{"compound": "Ti4ZnPd", "space_group": "Cmmm", "method": "DFT (r2SCAN)", "density [g/cm³]": 6.261, "mean distance to the nearest neighbour [Å]": 2.781, "lattice constant a [Å]": 4.148, "lattice constant b [Å]": 11.20, "lattice constant c [Å]": 4.149, "mean distance from the Zn site to its 12 nearest neighbours [Å]": 2.832}
{"compound": "Ba2LaNbO6", "space_group": "I4/m", "system": "+1.6% uniaxial strain along [100]", "method": "DFT (r2SCAN)", "remark": "without LO-TO splitting", "top optical phonon [cm⁻¹]": 765}
{"compound": "WAs2", "space_group": "P6422", "system": "on the lattice of TaAs2", "method": "PET-OMat-S (machine-learned potential)", "remark": "without LO-TO splitting", "top optical phonon [cm⁻¹]": 203}
{"compound": "MgHgS2", "space_group": "P-4m2", "system": "-3% uniaxial strain along [100], other dimensions held", "method": "DFT (PBEsol)", "lowest optical phonon at the zone centre (negative if imaginary) [cm⁻¹]": 42.64}
{"compound": "barium magnesium chloride (Ba2MgCl6)", "space_group": "P-62m, #189", "method": "TASK", "hole mass (harmonic mean over directions) [m_e]": 1.506}
{"compound": "potassium copper iridium hydride (K2CuIrH6)", "space_group": "P-3m1, #164", "system": "biaxially strained by +1% in the (0001) plane", "method": "hybrid DFT (HSE06)", "strain normal to the (0001) plane [%]": 0.010}
{"compound": "ordered Mg0.5Cd0.5Se", "space_group": "Pmc21, #26", "method": "DFT (r2SCAN)", "energy relative to the P-4m2 structure [meV/atom]": -2.35}
{"compound": "MgAl2GeO6", "space_group": "R3", "method": "DFT (PBEsol)", "lowest optical phonon at the zone centre (negative if imaginary) [cm⁻¹]": 241.2, "mean electronic relative permittivity": 3.530, "long-wavelength refractive index (mean over directions)": 1.879, "birefringence (extraordinary less ordinary index)": -0.025}
{"compound": "intermetallic MgZr3", "space_group": "I4/mmm, #139", "system": "biaxially strained by +0.75% in the (001) plane", "method": "DFT (r2SCAN)", "lattice constant a [Å]": 4.471, "lattice constant c [Å]": 9.083, "density [g/cm³]": 5.450, "mean distance to the nearest neighbour [Å]": 3.162, "shortest distance from Mg to its first shell of neighbours [Å]": 3.162, "longest distance from Mg to its first shell of neighbours [Å]": 3.187}
{"compound": "4H-Ag", "space_group": "P63/mmc", "system": "+2.4% uniaxial strain along [11-20], other dimensions held", "method": "DFT (r2SCAN)", "remark": "without LO-TO splitting", "top optical phonon [cm⁻¹]": 161}
{"compound": "ordered InP0.2As0.6Sb0.2", "space_group": "Imm2, #44", "method": "LAK", "remark": "doubtful: it includes the strain energy of another functional's geometry", "energy of formation [eV per atom]": -0.4}
{"compound": "calcium molybdenum oxide (CaMo2O4)", "space_group": "Cmcm, #63", "method": "hybrid DFT (HSE06)", "energy of formation [eV per atom]": -1.9}
{"compound": "CdI2-type titanium ditelluride", "system": "uniaxial strain ∥ [1-100]: +1%", "method": "rVV10", "volume [Å³ per atom]": 28, "experiment": "unstrained TiTe2 (P-3m1): volume 26.76 Å³/atom (diffraction)"}
{"compound": "NiAsS", "space_group": "Pmn21", "method": "SevenNet-l3i5 (machine-learned potential)", "remark": "without LO-TO splitting", "top optical phonon [cm⁻¹]": 302}
{"compound": "stannite-type Cu2HgSnTe4", "system": "+2.25% (001) biaxial strain, out-of-plane dimension fixed", "method": "DFT (PBEsol)", "remark": "without LO-TO splitting", "top optical phonon [cm⁻¹]": 172}
{"compound": "yttrium bismuth copper oxide (YBiCu2O4)", "space_group": "P-3m1, #164", "system": "superlattice with a 1 + 1 repeat", "method": "DFT (PBEsol)", "hole mass (harmonic mean over directions) [m_e]": 1.592, "median energy of the optical transitions [eV]": 4.926}
{"compound": "intermetallic CuZn2Al", "space_group": "I-4m2, #119", "method": "rVV10", "calculated band gap [eV]": 0.0}
{"compound": "Ba3Ti2Te6", "space_group": "I4/mmm", "method": "DFT (PBEsol)", "energy of formation [eV per atom]": -1.2}
{"compound": "scandium bismuth oxide (ScBiO3)", "space_group": "Cc, #9", "system": "biaxially strained by +1.5% in the (100) plane", "method": "DFT (r2SCAN)", "energy relative to the unstrained cell [meV/atom]": 3.653, "mean in-plane stress, positive in tension [GPa]": 2.770}
{"compound": "intermetallic Ta5W", "space_group": "Cmmm, #65", "method": "PET-OMAD-S (machine-learned potential)", "energy of formation [eV per atom]": 0.0}
{"compound": "vanadium cobalt silicide (VCoSi)", "space_group": "F-43m, #216", "method": "MS2", "remark": "doubtful", "hole mass (harmonic mean over directions) [m_e]": 1.409}
{"compound": "intermetallic TiCuAl4", "space_group": "I4/mmm, #139", "method": "PET-MAD-S 1.6 (machine-learned potential)", "lowest optical phonon at the zone centre (negative if imaginary) [cm⁻¹]": 41.63}
{"compound": "delafossite AgAlO2", "space_group": "R-3m", "system": "+1.6% biaxial strain in the (10-10) plane", "method": "DFT (PBEsol)", "lowest optical phonon at the zone centre (negative if imaginary) [cm⁻¹]": 101.5, "mean electronic relative permittivity": 6.067, "long-wavelength refractive index (mean over directions)": 2.463}
{"compound": "SrSnZnSb2", "space_group": "Cmc21", "method": "DFT (PBEsol)", "volume [Å³ per atom]": 28}
{"compound": "FeMn3B2", "space_group": "Fmm2", "system": "+2% biaxial strain in the (001) plane", "method": "PET-OMat-S (machine-learned potential)", "lowest optical phonon at the zone centre (negative if imaginary) [cm⁻¹]": 157.3}
{"compound": "intermetallic VNb", "space_group": "Fd-3m, #227", "method": "AM05", "remark": "without LO-TO splitting", "top optical phonon [cm⁻¹]": 242}
{"compound": "C3 P1 Zr4", "space_group": "Pm-3m, #221", "method": "DFT (r2SCAN)", "energy of formation [eV per atom]": -1.0}
{"compound": "ordered Cd0.5Hg0.25Zn0.25Te", "space_group": "Pm, #6", "method": "HISS", "hole mass (harmonic mean over directions) [m_e]": 0.254, "energy of mixing from Cd3ZnTe4 and Hg3ZnTe4 in the Pm structure [meV/atom]": 1.302}
{"compound": "RbTlTeSe4", "space_group": "Cm", "method": "DFT (PBEsol)", "remark": "doubtful", "static permittivity": 30}
{"compound": "Al2TeSe4", "space_group": "I4/m", "method": "DFT (PBEsol)", "remark": "doubtful", "mean electron mass [electron masses]": 0.25}
{"compound": "ordered Ga0.8Al0.2As", "space_group": "Imm2, #44", "method": "HLE17", "calculated band gap [eV]": 0.9, "experiment": "Ga0.8Al0.2As (alloy, F-43m): band gap 1.76 eV (film, low temperature, -400 mV bias, photocurrent onset)"}
{"compound": "C1 Ge3 Si2", "space_group": "Imm2, #44", "system": "biaxially strained by +1% in the (001) plane", "method": "MS-B86bl", "density of states within about 0.2 eV of the Fermi level [states/eV per atom]": 0.024, "energy relative to the unstrained cell [meV/atom]": 2.270, "mean in-plane stress, positive in tension [GPa]": 1.993}